NiAs-type MnSe | PBE+U | largest spin moment on one atom 4.521 μB
Zr3Ti2Si3 (space group #193) | r²SCAN | volume 18 Å³/atom
pyrochlore Lu2Ti2O7 | r²SCAN | density 7.410 g/cm³ | mean distance to the nearest neighbour 2.008 Å | lattice constant a 9.999 Å | mean distance from the Ti site to its 6 nearest neighbours 1.949 Å; vs experimental value: density 7290 kg/m³, a = 10.024 Å (cubic pyrochlore, 0 K, powder X-ray diffraction)
Zn4SSe2Te (space group I-4), +0.75% uniaxial strain along [100] | PET-OMAD-S (machine-learned potential) | energy relative to the unstrained cell 0.182 meV/atom | uniaxial stress, positive in tension 0.350 GPa
PtNiAl2 (space group #123), [010]–[001] shear strain: +1.12% | CHGNet 0.3.0 (machine-learned potential) (remark: without LO-TO splitting) | highest zone-center phonon frequency 329 cm-1
PtPdAu2 (space group #10) | PBE (remark: doubtful: it includes the strain energy of another functional's geometry) | formation energy 0.0 eV/atom
Ag3Cu3Sn2 (space group #6) | PBEsol | lattice constant a 7.564 Å | lattice constant b 4.485 Å | lattice constant c 7.653 Å | density 9.670 g/cm³ | mean distance to the nearest neighbour 2.741 Å | β of the conventional cell 96.17 °
ScB7N8 (space group #187) | r²SCAN+D3(BJ) | density of states within about 0.4 eV of the Fermi level 0.088 states/eV per atom
LiAlS2 (space group #156), biaxially strained by -3% in the (0001) plane | WC (remark: without LO-TO splitting) | highest zone-center phonon frequency 583 cm-1
CrAu4 (space group #87), [100] axis strained uniaxially by +1% | PBE | lattice constant c 4.061 Å | density 16.01 g/cm³ | mean distance to the nearest neighbour 2.874 Å | shortest distance from Cr to its first shell of neighbours 2.880 Å | longest distance from Cr to its first shell of neighbours 2.937 Å | mean transverse strain -0.404 %
SnSi5 (space group #156), biaxially strained by -0.5% in the (0001) plane | PBE0 | theoretical band gap 1.4 eV
rutile-type ZrO2 (space group #136), biaxially strained by -0.5% in the (001) plane | PBEsol (remark: without LO-TO splitting) | highest zone-center phonon frequency 778 cm-1; vs experimental value: unstrained ZrO2 (monoclinic, P21/c): highest zone-centre phonon 757 cm⁻¹ (highest Raman-active mode, Raman spectroscopy)
In7P6As (space group #44), [001] axis strained uniaxially by -0.5% | PBE | energy relative to the unstrained cell 0.138 meV/atom | uniaxial stress, positive in tension -0.297 GPa
AgMgHBr2 (space group #47) | MACE-MPA-0 (machine-learned potential) | formation energy -0.6 eV/atom
BiSbSe3 (space group #160) | PET-OMAD-S+D3(BJ) (machine-learned potential) | elastic constant C44 42.75 GPa
BaB6 (space group #221), biaxially strained by -2.4% in the (110) plane | PBE+D3(BJ) | lowest optical phonon at the zone centre (negative if imaginary) 190.6 cm⁻¹
KMgSb (space group P4/nmm) | r²SCAN (remark: doubtful) | hole mass (harmonic mean over directions) 0.569 m_e
Pb2MgH6 (space group #139) | PBEsol | formation energy 0.3 eV/atom
IrCo2 (space group #15) | PBE | formation energy 0.0 eV/atom
Al5P2As2Sb (space group Imm2) | PBEsol | lowest optical phonon at the zone centre (negative if imaginary) 57.63 cm⁻¹
In3Al2NSb4 (space group #160) | PBE | volume 30 Å³/atom
ordered KTa0.5Nb0.5O3 (space group #123), under 10 GPa | PBE | change in volume -4.795 %
TiCr3Se6 (space group #146) | rev-vdW-DF2+U (remark: doubtful) | largest spin moment on one atom 3.180 μB
SbBP2 (space group #164) | rev-vdW-DF2 | formation energy 0.0 eV/atom
InGaAlN3 (space group #44) | HSE06@PBE | theoretical band gap 2.2 eV
NbW (space group #65), under 6 GPa | PET-OMat-S (machine-learned potential) | volume 17 Å³/atom
GeSnO3 (space group #221) | PBEsol | formation energy -1.1 eV/atom
FeCoNi (space group #107) | PBE | net magnetic moment 1.7 μB/atom; vs experimental value: Fe0.333Co0.333Ni0.333 (alloy, Fm-3m): saturation moment per atom 1.702 μB (5 K, SQUID magnetometry)
InB5N6 (space group #189), under 4 GPa | HSE06@PBE | theoretical smallest direct gap 3.184 eV
Ti2CoCu (space group #123) | PET-OMat-S (machine-learned potential) | shear modulus (Hill average) 27.50 GPa | Young's modulus (Hill average) 77.48 GPa | elastic constant C11 159.5 GPa | elastic constant C12 133.5 GPa | elastic constant C13 130.4 GPa | elastic constant C33 165.4 GPa
PbGe3 (space group #156) | LDA | formation energy 0.2 eV/atom
Ga2AsBi (space group #115) | LDA | volume 22 Å³/atom